Within GGA-PBE, trigonal PdCs2C2 (space group P-3m1) is found to have a volume of 30 Å³/atom. Experimentally, PdCs2C2 (P-3m1) has a volume of 29.02 Å³/atom (diffraction).